Formula, Symmetry, System, Theory, Remark, Result, experiment
K6Zn4O6(O2), P-1, -, r2SCAN, -, shear modulus 15 GPa; Young's modulus 40 GPa, -
NdCr2B6, Immm, -, r2SCAN, 4f moments left out, largest atomic moment 1.13 μB; magnetisation 0.00 T; size of the spin polarisation at Fermi level 0.00 %; lead of parallel spins over the best other order -36 meV per magnetic atom, -
Pd8HfO(Se2O5)6(Se2O6)(SeO3), P1, -, r2SCAN+rVV10, -, volume 13.9 Å³/atom, -
Hf3SiC, Cmcm, aluminum dissolved at low concentration, r2SCAN, -, heat of solution of Al -0.20 eV; heat of solution of Al at saturation 0.31 eV; change of volume by one atom of Al 3.6 Å³, -
SrRhBi2, P4/nmm, -, r2SCAN+rVV10, -, volume 27.6 Å³/atom, -
ScTe2, Immm, -, r2SCAN+rVV10, -, density 6.15 g/cm³; energy above competing phases 56 meV/atom; cohesive energy 4.22 eV/atom; states at Fermi level 0.28 per eV per atom, -
KLiCdO2, C2/m, -, r2SCAN, -, density 4.33 g/cm³; energy above competing phases 7 meV/atom; cohesive energy 3.33 eV/atom, -
BaMg15Cd8Te8Se16, P1, -, HSEsol, -, energy of formation -1.10 eV/atom, -
TbSe2, P21/c, -, r2SCAN, -, density 7.53 g/cm³; energy above competing phases 13 meV/atom, -
Cu8MnAl7O16, C2/m, -, B3LYP, -, energy of formation -2.27 eV/atom, -
Pd3Al, Pm-3m, (211) surface, r2SCAN, -, surface energy 1.59 J/m2, -
Bi8Ga16MoS31, P1, -, r2SCANh, -, calculated band gap 1.54 eV, -
aluminium oxyfluoride, Pnma, -, HSE06, -, calculated least direct gap 7.70 eV; density 3.30 g/cm³; energy above competing phases 33 meV/atom, -
BaCa23Sn4O32, Cmmm, (001) surface, r2SCAN, -, surface energy 0.66 J/m2, -
Sr4AuCd3, P4/mmm, -, r2SCAN, -, bulk modulus 31 GPa, -
W7Mo, R-3m, "(0001) surface, slab: large", r2SCAN, -, adsorption energy of H2O by r2SCAN -0.88 eV; adsorption energy of NH3 by r2SCAN -1.23 eV; adsorption energy of H2O less that of NH3 by r2SCAN 0.35 eV, -
Rb2NbF6, P-3m1, -, r2SCAN, -, net moment 0.00 μB/atom, -
Mg3CdO4, Pmn21, -, r2SCAN, -, density 4.06 g/cm³; energy above competing phases 108 meV/atom; cohesive energy 4.64 eV/atom, -
Sr2NiUO6, P21/c, -, HSEsol, -, calculated band gap 3.26 eV, -
insoluble anhydrite (calcium sulphate), -, (001) surface, r2SCAN+rVV10, -, surface energy 0.55 J/m2, -
Na2Ag4In3, P-3m1, -, r2SCAN, -, volume 20.5 Å³/atom, -
SrIn2P2, P63/mmc, (20-21) surface, r2SCAN, may be polar, surface energy 0.81 J/m2, -
RbLiS, P4/nmm, -, r2SCAN, -, volume 23.6 Å³/atom, volume = 23.67 Å³/atom (diffraction)
Si2H2S3, P-421c, -, r2SCAN+rVV10, -, density 2.00 g/cm³; energy above competing phases -20 meV/atom; cohesive energy 3.87 eV/atom, -